Calculated properties

DFT (PBEsol) gives Mo6SnS8 in R-3 (-0.8% uniaxial strain along [0001]) a V/N of 17.9 Å^3/atom. Experimentally, unstrained Mo6SnS8 (R-3) has a volume of 18.43 Å³/atom (diffraction).

PET-MAD-S 1.6 (machine-learned potential) predicts that divanadium carbide in P-3m1 has a V/N of 10.7 Å^3/atom. Measurements on V2C (Pbcn) find a volume of 10.99 Å³/atom (diffraction).

EAM (force field) predicts that Al7Ni in Cmmm has a V/N of 15.3 Å^3/atom.

PET-OMat-S (machine-learned potential) gives NbTa2N3 in Pmc21 a V/N of 11.6 Å^3/atom.

AM05 gives B2 SiRu ((001) biaxial strain, ε = -1.6%) a V/N of 12.1 Å^3/atom.

MACE-MPA-0 (machine-learned potential) predicts that Fe2CoPtNi4 in Pmm2 (+4.5% uniaxial strain along [010]) has a V/N of 12.1 Å^3/atom.

PET-OMat-S (machine-learned potential) gives PtCo2Ir in C2/m ((001) biaxial strain, ε = +2%) a V/N of 13.6 Å^3/atom.

DFT (PBEsol) predicts that SnPdCuAg in F-43m has a V/N of 15.9 Å^3/atom.

DFT (PBEsol) predicts that Ti5HfO6 in P-6 has a V/N of 10.5 Å^3/atom.

DFT (PBEsol) gives AgScRb2Cl6 in P4/mmm (+3% strain applied along the [110] axis) a V/N of 27.7 Å^3/atom.

PET-OMat-S (machine-learned potential) predicts that Ni3Mn3AsP2 in P-62m (remark: not the ground state) has a V/N of 12.1 Å^3/atom.

PET-OMat-S (machine-learned potential) gives BiCuSe2 in R3m a V/N of 27.5 Å^3/atom.

DFT-LDA gives mercuric telluride in F-43m a V/N of 33.7 Å^3/atom. In the lab, it shows a volume of 33.85 Å³/atom (diffraction).

DFT (PBE) gives Co3FeS8 in R-3 ((0001) biaxial strain, ε = -2%) a V/N of 13.3 Å^3/atom.

CHGNet 0.3.0+D3(BJ) (machine-learned potential) predicts that α-quartz SiO2 in P3221 (at 5 GPa) has a V/N of 11.2 Å^3/atom. As measured, SiO2 (P3121) at ambient pressure has a volume of 12.58 Å³/atom (diffraction).

WC gives wurtzite boron arsenide a V/N of 13.6 Å^3/atom. In experiments on BAs (F-43m), the volume is 13.63 Å³/atom (diffraction).